Simulation summary

ZrNbRu (space group I4mm)
functional: HISS
C13: 130.3 GPa
C33: 313.2 GPa
C44: 114.0 GPa
ν (Hill average): 0.267
isotropic aggregate V_P: 6.222 km s⁻¹
polycrystalline shear wave velocity: 3.507 km s⁻¹

Pb₄CdSnSe₆ (space group P3̄m1)
functional: PET-MAD-S 1.6 (machine-learned potential)
formation energy: -0.63 eV atom⁻¹

Ta₅Ru (space group Cmmm), +1.5% uniaxial strain parallel to [100]
functional: PET-OMat-S (machine-learned potential)
elastic strain energy: 1.750 meV per atom
σ (uniaxial, tension positive): 2.181 GPa

KLiCdS₂ (space group P2/c)
functional: r2SCAN
calculated min. direct gap: 2.546 eV

InSbS₃ (space group C2/m)
functional: PET-MAD-S 1.6+D3(BJ) (machine-learned potential)
formation energy: -0.54 eV atom⁻¹

La6MnZnN2 (space group I4/mmm), -2.4% biaxial strain in the (110) plane
functional: PBEsol
ε_⊥ (normal to the (110) plane): 2.069 %

B1 magnesium selenide, +3.6% strain along the [001] axis, no transverse cell relaxation
functional: r2SCAN
frequency of the lowest Γ-point optical mode (negative values denote imaginary frequencies): 105.7 cm^-1
average high-frequency dielectric constant: 5.762
n_avg (long-wavelength limit, mean over directions): 2.400
optical birefringence (extraordinary minus ordinary): 0.019
experiment: unstrained MgSe (halite type, Fm-3m): refractive index = 2.48 (at 589 nm); unstrained MgSe (rock-salt, Fm-3m): electronic permittivity = 5.95

VS2 (space group R-3m), -0.8% biaxial strain in the (0001) plane
functional: rVV10
remark: without LO-TO splitting
maximum zone-center phonon frequency (no LO-TO splitting): 416 cm^-1
experiment: unstrained VS2 (P-3m1): highest zone-centre phonon = 390 cm⁻¹ (powder, 5 K, far-infrared absorption in a CsI pellet)

Sr3GeO (space group Imma)
functional: LDA
formation energy: -1.62 eV atom⁻¹

K₄HCl₂Br (space group P2/m)
functional: PBEsol
remark: doubtful
hole effective mass (harmonic mean over directions): 4.253 m_e

Mg₂In (space group P6̄2m)
functional: PET-MAD-S 1.6 (machine-learned potential)
remark: doubtful: it relaxed to a cell whose proportions differ from the given one's by over 8%
volume: 22.3 A^3/atom

lanthanum niobate (space group I4₁/a)
functional: r2SCAN+SOC
calculated min. direct gap: 4.756 eV
experiment: LaNbO4 (monoclinic fergusonite, C2/c): band gap = 4.35 eV (powder, UV-vis diffuse reflectance)

Li₂TlAlSe₄ (space group I4̄), ε_biax = -1% in the (001) plane
functional: r2SCAN
a-axis length: 5.888 Å
c-axis length: 11.55 Å
density: 4.656 g/cm³
⟨d_NN⟩: 2.465 Å
minimum first-shell distance around Li: 2.527 Å
first-shell Li bond distance (max.): 2.556 Å

HfZrSn₂Se₄Te₄ (space group C2/m)
functional: rVV10
formation energy: -0.55 eV atom⁻¹

TiAgAl (space group P6₃/mmc)
functional: PBEsol
formation energy: -0.20 eV atom⁻¹

Ta₃Pt₄ (space group I4/mmm)
functional: r2SCAN
volume: 16.5 A^3/atom

IGZO (space group R3m), +2% uniaxial strain parallel to [0001]
functional: PBEsol
frequency of the lowest Γ-point optical mode (negative values denote imaginary frequencies): 85.99 cm^-1
Tr(κ_L)/3 at 300 K: 20.77 W/m-K
κ_L (⊥ c, 300 K): 23.30 W/m-K
lattice contribution to the c-axis thermal conductivity at 300 K: 15.71 W/m-K
lattice thermal conductivity (κ_xx + κ_yy + κ_zz)/3 at 300 K with one isotope per element: 21.18 W/m-K

ZrTiMo (space group I4mm)
functional: r2SCAN
basal-plane resistivity scaling figure of merit (ρ_0λ): 7.010 10⁻¹⁶ Ω m²
ρλ product along [001]: 13.38 10⁻¹⁶ Ω m²

Zr₃Ti₃Te₄ (space group Amm2), +1% uniaxial strain parallel to [100]
functional: r2SCAN+D3(BJ)
elastic strain energy: 1.378 meV per atom
σ (uniaxial, tension positive): 1.824 GPa

Pb₂Cd₂S₃Te (space group Cm)
functional: MN15-L
m_e*: 0.29 m_e

SnPb₃F₄Br₄ (space group Cm)
functional: SOGGA
average high-frequency dielectric constant: 5.149
n_avg (long-wavelength limit, mean over directions): 2.269

TlCdRhCl6 (space group P312)
functional: PBEsol
remark: doubtful: two programs disagree under PBEsol
hole effective mass (harmonic mean over directions): 2.867 m_e

In₃Se (space group R3̄m)
functional: PET-OMAD-S (machine-learned potential)
volume: 26.0 A^3/atom

CdHgZn₃S₅ (space group R3m)
functional: HSE06
calculated bandgap energy: 1.86 eV